Computed values

When CdCl2-type NiCl2 (R-3m) is calculated with HSE06, the calculated E_g (direct) is 4.36 eV. In the lab, NiCl2 (R-3m) shows a band gap of 4.7 eV (single crystal, 100 K, photoconductivity).
We ran PBEsol on orthorhombic YFeO3 and found that its atomic volume is 11.0 Å^3/atom. In experiments on YFeO3 (Pnma), the volume is 11.19 Å³/atom (diffraction).
We ran PBE0 on PbCu2O2 (C2/c) and found that its lattice constant a is 8.256 Å, its b lattice parameter is 8.469 Å, its c is 5.981 Å and its β is 132.12 degrees. Measurements on it find a = 8.223, b = 8.289, c = 6.015 Å (diffraction, on the paper's own axes).
We ran LDA on chalcostibite CuSbS2 (Pnma) and found that its ε_∞ is 15.7.
When Pt2Al3 (P-3m1) is calculated with rev-vdW-DF2, the atomic volume is 16.1 Å^3/atom.
When zinc blende CdTe (F-43m) is calculated with HSE06+D3, the compression modulus is 46 GPa. Measurements on CdTe (F-43m) find a bulk modulus of 42.4 GPa.
We ran r2SCAN on V2AlC MAX phase (P63/mmc) and found that its cohesive energy is 5.73 eV per atom.
When Cs2Cd3Te4 (Ibam) (lattice parameters and atomic positions from r2SCAN+rVV10) is calculated with r2SCAN0, the calculated bandgap is 3.44 eV. In experiments on it, the band gap is 2.45 eV (direct).
We ran OFR2 on B20 FeSi and found that its atomic volume is 10.7 Å^3/atom.
We ran optB86b-vdW on Cr3Si-type Mo3Si and found that its shear modulus of a randomly oriented polycrystal is 132 GPa, its effective isotropic Young modulus Y is 338 GPa, its isotropic Poisson ratio ν is 0.282, its single-crystal elastic constant C11 is 483 GPa, its single-crystal elastic constant C12 is 145 GPa and its single-crystal elastic constant C13 is 145 GPa. When Mo3Si (Pm-3n) is measured, the Young's modulus is 294.2 GPa (293 K) and the C11 is 505 GPa (single crystal, nanoindentation).
We ran r2SCANh on SrMg3SiN4 (I41/a) and found that its atomic volume is 12.4 Å^3/atom. Experimentally, SrMg3SiN4 (I41/a) has a volume of 12.40 Å³/atom (293 K, diffraction).
When GdPt2 (Fd-3m) is calculated with HSE06, corrected for spin-orbit coupling, the formation energy per atom is -1.15 eV per atom. Experiment gives it a formation enthalpy of -1.036 eV/atom (powder, direct synthesis calorimetry).